{"formula": "TiCoSn", "sg": "P63/mmc", "xc": "DFT (PBEsol)", "lowest optical phonon at the zone centre (negative if imaginary) [cm⁻¹]": 97.82}
{"formula": "B2 PdAl", "sg": "Pm-3m", "case": "V substituting for Al, 1 in 16", "xc": "r2SCAN meta-GGA", "lattice constant a [Å]": 3.057, "mean distance from the doped site to its 8 nearest neighbours [Å]": 2.716, "change in volume per atom [%]": 0.516}
{"formula": "AuLiC2", "sg": "P-6m2, no. 187", "case": "(11-20) facet, film 9.4 angstroms in thickness", "xc": "HISS+SOC", "theoretical smallest direct gap [eV]": 2.345}
{"formula": "SnSiGe2", "sg": "P-4m2", "case": "neutral Sn-on-Si antisite, 32-atom cell, from the pure elements", "xc": "DFT (PBEsol)", "formation energy [eV]": -0.02}
{"formula": "NaHgSe", "sg": "C2/m", "case": "(010) surface, 10.7 Å film", "xc": "HSE12", "theoretical band gap [eV]": 2.80}
{"formula": "Al7Ag3Y3Ge", "sg": "P1, no. 1", "case": "distant pair", "xc": "HSE06 hybrid DFT", "density of states within about 0.4 eV of the Fermi level [states/eV per atom]": 0.327}
{"formula": "UPtGa5", "sg": "P4/mmm", "xc": "WC", "remark": "not the ground state; doubtful", "spin polarisation near the Fermi level [%]": 40.39, "largest spin moment on one atom [μB]": 0.877, "measured": "ordered moment = 0.24 μB (for U, neutron diffraction)"}
{"formula": "Ba4GaTaO8", "sg": "Cmmm", "case": "Rb substituting for Ba (site 1 of 2), 12.5% Rb", "xc": "r2SCAN+D3(BJ)-ATM", "net spin moment of the cell [μB]": 1, "largest spin moment on one atom [μB]": 0.234}
{"formula": "Ni3Pd4Co2Fe3", "sg": "Pmm2, no. 25", "case": "neutral vacant Pd site (site 2 of 4), 48-atom simulation cell", "xc": "r2SCAN+rVV10", "density of states within about 0.4 eV of the Fermi level [states/eV per atom]": 0.598, "spin polarisation near the Fermi level [%]": -53.59, "net spin moment of the cell [μB]": 66.84, "largest spin moment on one atom [μB]": 3.400}
{"formula": "CrTi2HfC4", "sg": "C2/m, no. 12", "case": "(010) facet, film 7.7 angstroms in thickness", "xc": "HSE06 hybrid DFT", "net magnetic moment [μB per atom]": 0.17}
{"formula": "In3Au2PtY3", "sg": "P-62m, no. 189", "case": "(10-10) facet, film 13.3 angstroms in thickness", "xc": "MACE-MPA-0 (machine-learned potential)", "surface energy [J/m²]": 1.06}
{"formula": "Zn2Mg2BaGe2", "sg": "R-3m, no. 166", "case": "Sb at the Ge position, substitution level 1/8", "xc": "r2SCAN+SOC", "remark": "doubtful", "substitution energy [eV]": -0.06}
{"formula": "Zn5SSe2Te2", "sg": "Cm, no. 8", "case": "As at the Se position (site 1 of 2), substitution level 1/6", "xc": "r2SCAN meta-GGA", "substitution energy [eV]": 1.92}
{"formula": "Cu4Pt", "sg": "I4/mmm, no. 139", "case": "(110) facet, film 5.8 angstroms in thickness", "xc": "r2SCAN meta-GGA", "mean distance to the nearest neighbour [Å]": 2.466, "distance between the film's outermost nuclei [Å]": 3.911, "shortest distance between two atoms [Å]": 2.423}
{"formula": "Cu2Ag", "sg": "Fd-3m, no. 227", "case": "Au at the Ag position, substitution level 1/8", "xc": "r2SCAN meta-GGA", "density of states within about 0.4 eV of the Fermi level [states/eV per atom]": 0.297}
{"formula": "ZnHgSeTe", "sg": "P1, no. 1", "case": "neutral vacant Se site (next to 2 Hg and 2 Zn), 32-atom host supercell, chemical potentials taken from the elemental phases", "xc": "DFT (PBEsol)", "formation energy [eV]": 2.10}
{"formula": "Au3Pd4", "sg": "C2/m, no. 12", "xc": "r2SCAN meta-GGA", "density of states within about 0.4 eV of the Fermi level [states/eV per atom]": 1.064}
{"formula": "NiMoSrP2", "sg": "I-4m2, no. 119", "case": "neutral Ni self-interstitial, 25-atom host supercell, chemical potentials taken from the elemental phases", "xc": "r2SCAN meta-GGA", "formation energy [eV]": 1.30}
{"formula": "strontium orthogermanate", "sg": "P21/c, no. 14", "xc": "MS0", "remark": "doubtful: it includes the strain energy of another functional's geometry", "formation energy [eV per atom]": -2.72}
{"formula": "ZnRh2Ta", "sg": "I4/mmm, no. 139", "xc": "OFR2", "theoretical band gap [eV]": 0.00}
{"formula": "HfY2P3", "sg": "I4/mmm, no. 139", "case": "neutral Hf-on-Y antisite, 30-atom host supercell, chemical potentials taken from the elemental phases", "xc": "MS-PBEl", "remark": "doubtful: it includes the strain energy of another functional's geometry", "formation energy [eV]": 1.02}
{"formula": "6R-tantalum disulfide", "case": "Na at the Ta position (site 2 of 2), substitution level 1/8", "xc": "rVV10", "substitution energy [eV]": 3.12}
{"formula": "CrPd4", "sg": "I4/m", "xc": "MACE-MPA-0 (machine-learned potential)", "remark": "not the ground state; without LO-TO splitting", "highest zone-center phonon frequency [cm⁻¹]": 185}
{"formula": "Ti3In", "sg": "Pm-3m", "case": "(111) surface, 4.7 Å film", "xc": "HSE03", "work function [eV]": 4.13}
{"formula": "PtRh3La2P4", "sg": "C222, no. 21", "case": "Fe at the Rh position (4-fold site), substitution level 1/9", "xc": "r2SCAN meta-GGA", "remark": "doubtful: it includes the strain energy of another functional's geometry", "substitution energy [eV]": 0.59}
{"formula": "TaN", "sg": "P-62m", "case": "Cl substituting for N, 1 in 18", "xc": "PET-MAD-S 1.6 (machine-learned potential)", "substitution energy [eV]": 5.06}
{"formula": "Au2Rh7La3", "sg": "C2/m, no. 12", "case": "neutral vacant Au site, 36-atom simulation cell", "xc": "HSE06 hybrid DFT", "density of states within about 0.4 eV of the Fermi level [states/eV per atom]": 0.517}
{"formula": "GaCsCl3", "sg": "P-1, no. 2", "case": "(010) facet, film 13.3 angstroms in thickness", "xc": "HSE06 hybrid DFT", "theoretical smallest direct gap [eV]": 5.047}
{"formula": "SnGa2La5", "sg": "I4/mcm, no. 140", "case": "neutral vacant La site (6-fold site), 32-atom host supercell, chemical potentials taken from the elemental phases", "xc": "MS0", "remark": "doubtful: it includes the strain energy of another functional's geometry", "formation energy [eV]": 1.65}
{"formula": "zinc metasilicate", "sg": "Pnc2, no. 30", "xc": "DFT (PBEsol)", "transverse speed of sound in a polycrystal [km/s]": 4.158, "elastic Debye temperature [K]": 674.1}
{"formula": "Mo3W2S9Se", "case": "neutral Se-on-S antisite (site 1 of 9) in a sheet, 30-atom simulation cell", "xc": "optPBE-vdW", "remark": "doubtful", "ionization potential [eV]": 5.82}
{"formula": "Mn2FeV3Ge2N2", "sg": "Fmm2, no. 42", "xc": "PBEsol+DMFT", "largest lasting moment of a d shell in the paramagnet [μB]": 1.596, "largest instantaneous moment of a d shell [μB]": 2.470, "mass enhancement of the quasiparticles": 2.530}